Q: What does GAM give for Zr₂Zn₃Al₃ (space group Pmmm) (-0.75% biaxial strain parallel to (100))?
A: The volume is 16.6 Å³/atom.

Task: estimate the DFT-LDA result for AlGa₄NP₄ (space group R3m).
Answer: volume 17.9 Å³/atom

Task: estimate the DFT-LDA result for VRu₄Ge₃ (space group I4/mmm).
Answer: volume 13.1 Å³/atom

As measured, BaZnO2 (P3121) has a volume of 17.00 Å³/atom (diffraction).
Task: estimate the rigid-ion Morse (force field) result for BaZnO₂ (space group P3₁21).
Answer: volume 17.1 Å³/atom